First-principles data

compound  symmetry  theory  volume [Å³/atom]  measured
MnHfF6  Cmcm  r2SCAN+U  19  -
NbLi4Se2Cl3  R3m  vdW-DF-cx  17  -
RbNbB2O6  Pmn21  r2SCAN meta-GGA  14  RbNbB2O6 (Pc): volume 13.71 Å³/atom (diffraction)
Cs2SF6  Pc  r2SCAN meta-GGA  21  -